Calculated properties

Cs2CuF6 [Fm-3m] by PBEsol -> mean atomic volume 19.3 Å³ per atom; vs measured: volume = 19.41 Å³/atom (diffraction)
ReMnAl2Sn2 [P-4m2, no. 115] by PBEsol -> mean atomic volume 17.9 Å³ per atom
B1 lanthanum mononitride, -1.2% uniaxial strain along [001] by MACE-MPA-0 (machine-learned potential) -> mean atomic volume 18.5 Å³ per atom; vs measured: unstrained LaN (Fm-3m): volume = 18.50 Å³/atom (diffraction)
α-quartz silicon dioxide, -1% biaxial strain in the (0001) plane by non-SCC DFTB (tight binding) -> mean atomic volume 12.1 Å³ per atom; vs measured: unstrained SiO2 (P3121): volume = 12.56 Å³/atom (diffraction)
Pt2Si [I4/mmm], at 5 GPa by PBE -> mean atomic volume 15.4 Å³ per atom; vs measured: Pt2Si (I4/mmm) at ambient pressure: volume = 15.49 Å³/atom (diffraction)
4H-germanium [P6_3/mmc, no. 194] by RPBE -> mean atomic volume 24.5 Å³ per atom; vs measured: Ge (Fd-3m): volume = 22.63 Å³/atom (298 K, diffraction)
Sn5Ge [Cm, no. 8] by PBEsol -> mean atomic volume 32.8 Å³ per atom
Co4HfZrSi4 [C2/m, no. 12] by PBE -> mean atomic volume 13.4 Å³ per atom
HfGeSi2O8 [P2, no. 3] by r²SCAN -> mean atomic volume 10.2 Å³ per atom
CoNiSi4 [R-3m], -0.75% uniaxial strain along [11-20] by GFN1-xTB (tight binding) -> mean atomic volume 14.2 Å³ per atom
Ga2AlSbAs2 [P3m1], -2% uniaxial strain along [11-20] by PBE -> mean atomic volume 25.6 Å³ per atom
TiMo [Cmmm, no. 65] by PBE -> mean atomic volume 16.0 Å³ per atom
ScIn2GaO6 [R3] by PBE -> mean atomic volume 12.2 Å³ per atom
Ta3VO10 [Amm2, no. 38] by PET-OMAD-S (machine-learned potential) -> mean atomic volume 16.3 Å³ per atom
TaNbSi2 [R-3m, no. 166] by r²SCAN -> mean atomic volume 16.9 Å³ per atom
L10 PtZn by CHGNet 0.3.0 (machine-learned potential) (remark: doubtful: it relaxed to a cell whose proportions differ from the given one's by over 8%) -> mean atomic volume 14.8 Å³ per atom; vs measured: volume = 14.40 Å³/atom (diffraction)
CaPd2Ge2 [I4/mmm, no. 139], -1.5% biaxial strain in the (001) plane by r²SCAN -> mean atomic volume 18.5 Å³ per atom
ScNiP [F-43m] by WC -> mean atomic volume 14.8 Å³ per atom
WHf2SiO8 [P3m1], at 2 GPa by PBEsol -> mean atomic volume 25.0 Å³ per atom
Hg2NiF6 [P4_2/mnm, no. 136] by PBE+U -> mean atomic volume 15.3 Å³ per atom
antifluorite K2PtCl6 [Fm-3m] by TPSS -> mean atomic volume 28.5 Å³ per atom; vs measured: volume = 25.78 Å³/atom (295 K, diffraction)
PbLaAlO4 [I4mm, no. 107] by r2SCAN+rVV10 -> mean atomic volume 12.7 Å³ per atom
InGaAl2N4 [P3m1] by LDA -> mean atomic volume 11.6 Å³ per atom
InGaPSb [Cm, no. 8], -2.4% uniaxial strain along [001] by PBEsol -> mean atomic volume 26.6 Å³ per atom
Ge3Si3N8 [P-6] by PET-OMat-S+D3(BJ) (machine-learned potential) -> mean atomic volume 11.4 Å³ per atom
ZrVTe8 [P422, no. 89] by PBEsol -> mean atomic volume 28.5 Å³ per atom
RuCoPtAg [Pmmm, no. 47], at 1.5 GPa by MACE-MPA-0 (machine-learned potential) -> mean atomic volume 14.4 Å³ per atom
NaCl (table salt), -1.5% uniaxial strain along [111] by PBE+D3 -> mean atomic volume 22.5 Å³ per atom; vs measured: unstrained NaCl (Fm-3m): volume = 21.99 Å³/atom (293 K, diffraction)
LiSb3O8 [P2_1/c, no. 14] by PET-OMat-S (machine-learned potential) -> mean atomic volume 11.8 Å³ per atom; vs measured: volume = 11.20 Å³/atom (diffraction)
LiInB2Si2 [P-3m1, no. 164], at 3 GPa by PET-OMAD-S (machine-learned potential) -> mean atomic volume 14.2 Å³ per atom
Nb2MnSi6 [C222, no. 21], +1% biaxial strain in the (001) plane by MACE-MPA-0 (machine-learned potential) -> mean atomic volume 14.0 Å³ per atom
Ti4PtNi3Si4 [Pm, no. 6] by PBEsol -> mean atomic volume 13.2 Å³ per atom